Simulation summary

At the GFN1-xTB (tight binding) level, As1 B3 N2 in I$\bar{4}$m2, #119 shows a cell volume per atom of 8.2 Å³ per atom.

At the LDA level, calcite LuBO$_{3}$ in R$\bar{3}$c, #167 shows a calculated E$_{g}$ of 4.87 eV.

At the GGA-PBEsol level, ZB InP (-2.4% uniaxial strain along [110]) shows a cell volume per atom of 25.1 Å³ per atom. Experimentally, unstrained InP (F-43m) has a volume of 25.27 Å³/atom (diffraction).

At the LDA level, O2 Zr1 in I4$_{1}$/amd, #141 (on the lattice of TiO2) shows a calculated lowest direct band-gap energy E$_{dir}$ of 3.840 eV. When unstrained O2 Zr1 (monoclinic, P21/c) is measured, the smallest direct gap is 5.3 eV (electron energy loss spectroscopy).